| Crystal | Space group | System | Theory | Remark | Result | measured |
|---|---|---|---|---|---|---|
| L12 InSc₃ | - | - | DFT-r2SCAN | - | ρ 4.473 g/cm3; mean nearest-neighbour distance 3.200 Å; lattice parameter along the a axis 4.525 Å; mean In-site bond distance (CN = 12) 3.200 Å | a = 4.46 Å; InSc3 (hexagonal, P63/mmc): density 4.38 g/cm³ |
| Al₂LaO₆Sc | P3̄m1, No. 164 | - | DFT-PBEsol | - | hole effective mass (harmonic mean over directions) 1.657 m₀; Hill-averaged shear modulus G_H 69.86 GPa; Hill-averaged Young's modulus 185.2 GPa; C11 229.1 GPa; C12 127.1 GPa | - |
| Al₄Ga₂N₅P | P3m1, No. 156 | - | DFT (LDA) | - | near-Fermi-level density of states (DOS, window half-width ≈ 0.4 eV) 0.081 states/eV per atom | - |
| ordered Ta₁.₅Nb₀.₅Mo | I4/mmm, No. 139 | (001) biaxial strain, ε_∥ = +1%, ε_⊥ = 0 | DFT (LDA) | - | near-Fermi-level density of states (DOS, window half-width ≈ 0.4 eV) 1.025 states/eV per atom | - |
| NbPdTe₄ | Cm, No. 8 | - | r2SCAN+rVV10 | - | formation energy -0.38 eV per atom | - |
| L10 RhTi | - | +1.5% axial strain in the [001] direction | DFT-HSE06 | doubtful: the average over energy may be far from the value at the Fermi level itself, and can even change the other way | near-Fermi-level density of states (DOS, window half-width ≈ 0.2 eV) 0.731 states/eV per atom | - |
| α-O₂Te | - | +1% axial strain in the [001] direction | DFT-r2SCAN | - | average volume per atom 15.0 Å3/atom | unstrained O2Te (P41212): volume 14.70 Å³/atom (diffraction) |
| C15 HfW2 | Fd-3m | - | DFT-PBEsol | - | ρ 16.91 g/cm3; mean nearest-neighbour distance 2.820 Å; lattice parameter along the a axis 7.542 Å; mean W-site bond distance (CN = 6) 2.667 Å | density 17.03 g/cm³ (Cu2Mg type), a = 7.571 Å (diffraction) |
| Cl₃PbRb | R3̄, No. 148 | - | DFT-r2SCAN | - | formation energy -1.72 eV per atom | - |
| ordered Hf₀.₇₅Zr₀.₂₅S₁.₂₅Se₀.₇₅ | P3m1, No. 156 | - | r2SCAN+D3(BJ) | - | conduction-band effective mass 0.49 m₀ | - |
| TiO2(B) | C2/m | - | DFT-HSE06 | - | calculated E_g (direct) 4.549 eV | TiO2 (anatase, I41/amd): smallest direct gap 3.98 eV (experiment quoted from earlier work) |
| ordered Mg₀.₅Cd₀.₅S₀.₇₅Se₀.₂₅ | Cmm2, No. 35 | - | DFT-r2SCAN | - | Hill-averaged shear modulus G_H 18.26 GPa; Hill-averaged Young's modulus 49.58 GPa; VRH Poisson's ratio 0.357; longitudinal sound velocity v_l (polycrystalline) 4.681 km s⁻¹; polycrystalline shear wave velocity 2.205 km s⁻¹ | - |
| BCo₂ | I4/mcm, No. 140 | - | HSE12s | doubtful: it relaxed to a cell whose proportions differ from the given one's by over 8% | near-Fermi-level density of states (DOS, window half-width ≈ 0.2 eV) 0.217 states/eV per atom; near-E_F spin polarization -25.54 %; largest single-site spin moment (m_max) 2.009 Bohr magnetons | ordered moment 0.8 μB (tetragonal CuAl2-type, for Co) |
| Mn₃TaTi₂ | P4/mmm, No. 123 | - | MACE-MPA-0 (machine-learned potential) | - | compression modulus 200 GPa | - |
| N₄Ti₃Y | P6₃/mmc, No. 194 | - | DFT-r2SCAN | - | compression modulus 254 GPa | - |
| Au₃Ni₄ | I4/mmm, No. 139 | treated as non-magnetic | DFT-HSE06 | doubtful: it includes the strain energy of another functional's geometry | total energy minus that of the run with ferromagnetic starting moments 375.0 meV per Ni atom | - |
| Hf₂PtRe | P4/mmm, No. 123 | - | optB88-vdW | - | compression modulus 196 GPa | - |
| NiPtTa₅Ti | Pmm2, No. 25 | - | BEEF-vdW | doubtful: it includes the strain energy of another functional's geometry | formation energy -0.26 eV per atom | - |
| NbS₃SeSn₂Te₂ | Cm, No. 8 | - | MS0 | doubtful: it includes the strain energy of another functional's geometry | formation energy -0.39 eV per atom | - |
| C₆H₇N₃OS | P2₁/c, No. 14 | at 1 gigapascals | HSE06+D3 | - | average volume per atom 9.8 Å3/atom | C6H7N3OS (P21/c) at ambient pressure: volume 9.96 Å³/atom (294 K, diffraction) |
| Mo₂TaTe₈W | Imm2, No. 44 | - | optB88-vdW | doubtful: it includes the strain energy of another functional's geometry | formation energy -0.15 eV per atom | - |
| CoLi₄N₂ | Immm, No. 71 | - | DFT-r2SCAN | doubtful: two programs disagree under PBEsol | largest single-site spin moment (m_max) 2.224 Bohr magnetons | - |
| TaWAs2 | Imm2 | - | DFT-PBEsol | - | compression modulus 202 GPa | - |
| FePt | R3̄m, No. 166 | - | DFT-PBEsol | - | average volume per atom 13.5 Å3/atom | FePt (P4/mmm): volume 13.70 Å³/atom (diffraction) |